r2SCAN meta-GGA gives tetragonal HgAgNaSiTe4 [#82] an average volume per atom of 33.4 Å^3/atom. DFT (PBEsol) predicts that orthorhombic AlGa2As3 [#25] has a lowest zone-center optical phonon frequency (negative if imaginary) of 55.61 cm-1, a lattice thermal conductivity at 300 K, averaged over x, y and z of 27.53 W/m·K and an average κL at 300 K (isotopically pure) of 27.87 W/m·K. DFT (PBEsol) predicts that KNa2Sb [Fm-3m] (+1.6% biaxial strain in the (001) plane) (remark: without LO-TO splitting) has an ω_max(Γ) of 147 cm-1. DFT (PBEsol) gives orthorhombic GaIn3P3Sb [#25] an incompressibility of 61 GPa. DFT (PBEsol) predicts that LiCuGa2Se2S2 [C2] has an average volume per atom of 20.3 Å^3/atom. LDA (VWN) predicts that tetragonal ZnRhV [#129] (biaxially strained by -1% in the (001) plane) (remark: doubtful: the average over energy may be far from the value at the Fermi level itself, and can even change the other way) has a density of states within about 0.2 eV of the Fermi energy of 0.678 states/eV per atom. MACE-MPA-0 (machine-learned potential) gives monoclinic Al2Cu2SeS3 [#5] an incompressibility of 74 GPa. HSEsol predicts that tetragonal Zn2CdMg2Te5 [#119] has a θD^el of 197.5 K. DFT (PBEsol) gives AlB2-type scandium diboride [#191] a density of states within about 0.4 eV of the Fermi energy of 0.292 states/eV per atom. PET-OMAD-S (machine-learned potential) gives cubic Mo5V3 [#229] a GH of 71.15 GPa, an E_Hill of 193.4 GPa, an elastic constant C11 of 376.1 GPa, an elastic constant C12 of 155.0 GPa, an elastic constant C44 of 52.58 GPa and a Poisson's ratio (Voigt–Reuss–Hill average) of 0.359. r2SCAN meta-GGA gives rhombohedral Cu2PtCa [#160] a lowest zone-center optical phonon frequency (negative if imaginary) of 77.51 cm-1. HSE06 hybrid DFT gives TiIrPtNi [Pmmm] (remark: doubtful: the cells may be in different spin or electronic states, so their differences needn't come from the stated change) an incompressibility of 268 GPa. MACE-MPA-0+D3(BJ) (machine-learned potential) gives YTaO4 [Cmc21] an average volume per atom of 13.4 Å^3/atom. Experiment gives YTaO4 (P2/c) a volume of 12.21 Å³/atom (diffraction). PET-OMat-S (machine-learned potential) gives rhombohedral Ga3InBAs5 [#160] a GH of 35.04 GPa, an E_Hill of 88.52 GPa, an elastic constant C11 of 106.2 GPa, an elastic constant C12 of 39.01 GPa, an elastic constant C13 of 32.93 GPa and an elastic constant C33 of 141.0 GPa. PET-MAD-S 1.6 (machine-learned potential) predicts that RbScGeBr3Cl3 [P1] has an E_f of -1.79 eV atom⁻¹. HSE06 hybrid DFT gives Ir2Ag5 [C2/m] a density of states within about 0.2 eV of the Fermi energy of 0.433 states/eV per atom. DFT (PBEsol) predicts that cubic Ni2Mn [#227] (remark: not the ground state) has a density of states within about 0.2 eV of the Fermi energy of 0.959 states/eV per atom, a spin polarization near the Fermi level of -55.92 %, a GH of 91.98 GPa, an E_Hill of 235.5 GPa, an elastic constant C11 of 275.8 GPa and an elastic constant C12 of 130.1 GPa. r2SCAN meta-GGA predicts that rhombohedral strontium orthovanadate [#166] (biaxially strained by -1.2% in the (0001) plane) (remark: without LO-TO splitting) has an ω_max(Γ) of 898 cm-1. r2SCAN meta-GGA gives trigonal Zn5CdS4Se2 [#156] (sheared by +6.75% between the [0001] and [11-20] axes) an energy relative to the unstrained structure of 7.235 meV atom⁻¹ and a σ_shear of 1.586 GPa. PBEsol+DMFT predicts that V2O5 [P-1] (-1% uniaxial strain along [100]) has a highest long-lived on-site d-electron moment in the paramagnetic (PM) phase of 0.013 Bohr magnetons and an instantaneous d-shell moment (maximum over sites) of 1.471 Bohr magnetons. GFN1-xTB (tight binding) predicts that c-boron nitride (ε_biax = +1% in the (111) plane, all other strains zero) has an energy relative to the unstrained structure of 3.828 meV atom⁻¹ and a mean in-plane normal stress in the tension-positive convention of 10.18 GPa. HSE06 hybrid DFT gives tetragonal Mg4SSe2Te [#115] a calculated bandgap energy of 2.83 eV. MS2 predicts that Zr2VC2N [P-3m1] has a density of states within about 0.2 eV of the Fermi energy of 0.219 states/eV per atom. r2SCAN meta-GGA predicts that rhombohedral Hg5SSeTe3 [#160] (remark: without LO-TO splitting) has an ω_max(Γ) of 240 cm-1.